Calculated properties

Within DFT (PBE), ScAlN2 (space group C2/m) (-2% uniaxial strain along [001]) is found to have a volume of 10.0 Å³/atom. Sn6Ge3Si (space group R3m) (+1.6% biaxial strain in the (0001) plane) was studied in DFT (PBE), where its volume equals 31.8 Å³/atom. Within DFT-LDA, rock-salt ScS (space group Fm-3m, cubic) is found to have a volume of 16.5 Å³/atom. In the lab, ScS (Fm-3m) shows a volume of 17.23 Å³/atom (diffraction). Within DFT (PBE), CoNi3Sn4 (space group R3) is found to have a volume of 16.3 Å³/atom. cubic Fe4ScGd (space group F-43m, cubic) (at 6 gigapascals) was studied in MACE-MPA-0 (machine-learned potential) (remark: not the ground state), where its volume equals 14.5 Å³/atom. HfTiB2 (space group Pmc21) (-2% uniaxial strain along [100]) was studied in DFT (PBEsol), where its volume equals 11.4 Å³/atom. Within DFT (PBE), monoclinic Ni2PdPtSi4 (space group Pm, monoclinic) (ε_biax = +1.2% in the (001) plane) is found to have a volume of 13.9 Å³/atom. CoV2 (space group Fm-3m) was studied in SCAN, where its volume equals 13.8 Å³/atom. Si3CGe2 (space group Imm2) (-1% uniaxial strain along [010]) was studied in DFT (PBE), where its volume equals 17.3 Å³/atom. Within DFT-LDA, HfZrO4 (space group Pmmn) (-0.8% biaxial strain in the (001) plane) is found to have a volume of 10.5 Å³/atom. orthorhombic Ti3N2O3 (space group Cmc2_1, orthorhombic) was studied in MACE-MPA-0 (machine-learned potential), where its volume equals 11.9 Å³/atom. Within DFT (PBEsol), tetragonal AlScIn2O6 (space group P4/mmm, tetragonal) is found to have a volume of 11.4 Å³/atom. Within DFT (PBEsol), monoclinic Cu7InO4 (space group C2/m, monoclinic) is found to have a volume of 13.9 Å³/atom. Within SevenNet-l3i5 (machine-learned potential), tetragonal ordered In0.5Ga0.5Se (space group P4/mmm, tetragonal) is found to have a volume of 24.1 Å³/atom. Within DFT (PBE), tetragonal CoRuTaTi (space group P4mm, tetragonal) is found to have a volume of 14.7 Å³/atom. Within r2SCAN meta-GGA, half-Heusler MnNiSb is found to have a volume of 17.0 Å³/atom. In experiments on MnNiSb (F-43m), the volume is 17.35 Å³/atom (diffraction). Pt3Pd4NiSi8 (space group Pm) (-1.5% uniaxial strain along [100]) was studied in DFT-LDA, where its volume equals 14.1 Å³/atom. monoclinic ordered Sn0.2Ge0.8Se (space group Cm, monoclinic) (ε_biax = -3% in the (001) plane) was studied in MACE-MPA-0 (machine-learned potential), where its volume equals 24.5 Å³/atom. hexagonal CdS (space group P6_3/mmc, hexagonal) was studied in DFT (PBE), where its volume equals 21.1 Å³/atom. Measurements on CdS (F-43m) find a volume of 24.81 Å³/atom (diffraction). cubic ordered Sn0.5Si0.5O2 (space group F-43m, cubic) was studied in PW91, where its volume equals 22.8 Å³/atom. Within DFT (PBE), tetragonal Al2NiCo (space group P4/mmm, tetragonal) (at 6 gigapascals) is found to have a volume of 11.5 Å³/atom. Within PBE+D3(BJ), monoclinic SnTiHf2S8 (space group Cm, monoclinic) (ε_biax = +1.5% in the (100) plane) is found to have a volume of 21.6 Å³/atom. MnAl12Pb16 (space group Cm) was studied in DFT (PBE), where its volume equals 26.1 Å³/atom. Within PBE+D4, GaIn2NAs2 (space group I-4m2) is found to have a volume of 22.1 Å³/atom. Within r2SCAN meta-GGA, WMoO6 (space group P4/mmm) (at 12 GPa) is found to have a volume of 13.0 Å³/atom. trigonal ordered In0.5Ga0.5S0.25Se0.75 (space group P3m1, trigonal) (ε_biax = -3% in the (0001) plane) was studied in PBE+D3(BJ), where its volume equals 25.0 Å³/atom. Within DFT (PBEsol), bromellite (BeO) (ε_biax = +2.4% in the (10-10) plane) is found to have a volume of 7.1 Å³/atom. Measurements on unstrained BeO (P63mc) find a volume of 6.90 Å³/atom (diffraction). rhombohedral PbAgAuPd (space group R-3m, rhombohedral) (at 5 gigapascals) was studied in EAM (force field), where its volume equals 18.5 Å³/atom. Within DFT (PBEsol), monoclinic Ti3NbO8 (space group P2/m, monoclinic) is found to have a volume of 10.7 Å³/atom. tetragonal Al4CuRu (space group P4/mmm, tetragonal) (ε_biax = -1.5% in the (110) plane) was studied in DFT (PBEsol), where its volume equals 16.2 Å³/atom. Within MACE-MPA-0+D3(BJ) (machine-learned potential), t-HfO2 is found to have a volume of 11.0 Å³/atom. In the lab, HfO2 (P21/c) shows a volume of 11.53 Å³/atom (diffraction). Within r2SCAN+rVV10, 2H-WS2 is found to have a volume of 18.1 Å³/atom. Experiment gives WS2 (P63/mmc) a volume of 17.68 Å³/atom (diffraction).